First-principles data

Crystal & Space group & System & Method & Remark & Result & experimental value \\
\hline
ScTiMn4 & F-43m & spins tetrahedral & PBEsol & - & atomic volume 12.8 Å³/atom & - \\
orthorhombic HfV$_3$Mo$_2$Ge$_4$ & Amm2, orthorhombic & - & PET-OMat-S (machine-learned potential) & without LO-TO splitting & highest optical phonon frequency at Γ 301 cm-1 & - \\
NiZrGeAs & P4/nmm & at 8 GPa & vdW-DF-C09 & - & net magnetic moment μ 0.05 μB per atom & - \\
tetragonal La$_2$TiZnAs$_2$O$_2$ & P$\bar{4}$m2, tetragonal & +0.75% uniaxial strain parallel to [100] & PET-MAD-S 1.6 (machine-learned potential) & - & atomic volume 19.1 Å³/atom & - \\
tetragonal ScHf$_4$Fe$_5$ & P4/mmm, tetragonal & in the ScTa$_4$Fe$_5$ lattice & PBEsol & - & electronic DOS in a window of about ±0.2 eV centered on the Fermi energy 0.318 states/eV per atom & - \\
tetragonal W$_2$Ir$_3$Zn & P4/mmm, tetragonal & - & optB88-vdW & - & electronic DOS in a window of about ±0.2 eV centered on the Fermi energy 0.467 states/eV per atom & - \\
monoclinic Mg$_4$CdZnS$_6$ & P2/m, monoclinic & - & SCAN & - & calculated band gap 1.94 eV & - \\
trigonal Mo$_2$TiSe$_3$Te$_3$ & P3m1, trigonal & - & HSE06 & - & calculated band gap 0.00 eV & - \\
M'-YTaO$_4$ & P2/c, monoclinic & - & MGGAC & - & electron band mass 1.78 m_e & - \\
SrTaBiO6 & P312 & - & r2SCAN & - & harmonic average of the effective mass of holes over crystal directions 4.974 m_e & - \\
monoclinic In$_2$Al$_6$AsPSb$_6$ & Cm, monoclinic & biaxial ε$_∥$ = -4.5%, (001) plane & SOGGA11-X & - & calculated band gap 1.96 eV & - \\
tetragonal Cu$_2$ZnSnS$_4$ & I$\bar{4}$, tetragonal & at 16 GPa & PBEsol & - & electron band mass 0.11 m_e & - \\
InAlS3 & R3c & +1% biaxial strain in the (0001) plane & PBEsol & without LO-TO splitting & highest optical phonon frequency at Γ 358 cm-1 & - \\
orthorhombic Cu$_3$AsSeS$_3$ & Aem2, orthorhombic & - & PBEsol & - & enthalpy of formation -0.21 eV/atom & - \\
cubic RhCo$_7$ & Fm$\bar{3}$m, cubic & biaxial ε$_∥$ = +1.5%, (001) plane & PBEsol & - & electronic DOS in a window of about ±0.2 eV centered on the Fermi energy 1.259 states/eV per atom; DOS spin polarization near E$_F$ -60.75 %; maximum site-projected spin moment 1.789 μ_B; MAE (positive for easy axis) -0.045 meV per atom; MAE density (easy axis if positive) -0.651 MJ/m³; element-resolved orbital moment for the most magnetic element 0.074 μ_B & - \\
trigonal Mn$_2$Co$_3$Zn & P$\bar{3}$m1, trigonal & - & PBEsol+SOC & - & electronic DOS in a window of about ±0.4 eV centered on the Fermi energy 1.006 states/eV per atom; maximum site-projected spin moment 2.519 μ_B; largest magnitude of the atomic orbital moment μ$_L$ 0.036 μ_B & - \\
trigonal Ge$_3$SSe$_5$ & P31m, trigonal & in the Pt$_3$SSe$_5$ lattice & r2SCAN+D3(BJ) & - & nearest-neighbor distance averaged over all atoms 2.517 angstrom; average Ge-site bond length (6 nearest neighbors) 2.559 angstrom & - \\
delafossite AgInO$_2$ & R$\bar{3}$m, rhombohedral & biaxial ε$_∥$ = -1%, (11$\bar{2}$0) plane & PET-OMAD-S+D3(BJ) (machine-learned potential) & - & atomic volume 14.2 Å³/atom & unstrained AgInO2 (R-3m): volume = 14.63 Å³/atom (diffraction) \\
trigonal TaNb$_2$S$_3$Se$_3$ & P3m1, trigonal & - & r2SCAN+D3(BJ) & - & density ρ 6.270 g/cm3; nearest-neighbor distance averaged over all atoms 2.512 angstrom; cell length a 3.425 angstrom; cell parameter along the c axis 18.24 angstrom; average Nb-site bond length (6 nearest neighbors) 2.535 angstrom & - \\
orthorhombic Co$_5$Pd$_2$ & Immm, orthorhombic & spin polarization neglected & LDA & doubtful: it includes the strain energy of another functional's geometry & total energy with respect to the ferromagnetically initialised solution 137.8 meV per Co atom & - \\
monoclinic Cd$_2$Al$_3$GaTe$_8$ & C2, monoclinic & - & PET-OMAD-S (machine-learned potential) & - & enthalpy of formation -0.38 eV/atom & - \\
trigonal CoAu$_2$In$_2$ & P$\bar{3}$m1, trigonal & - & r2SCAN & - & cell length a 4.503 angstrom; cell parameter along the c axis 5.671 angstrom; density ρ 11.38 g/cm3; nearest-neighbor distance averaged over all atoms 2.768 angstrom & - \\
ScOI & C2/m & - & r2SCAN+D3(BJ) & - & electron band mass 1.57 m_e & - \\
tetragonal Ta$_2$Si & I4/mcm, tetragonal & +0.8% uniaxial strain parallel to [100] & r2SCAN+SOC & - & electronic DOS in a window of about ±0.2 eV centered on the Fermi energy 0.402 states/eV per atom & - \\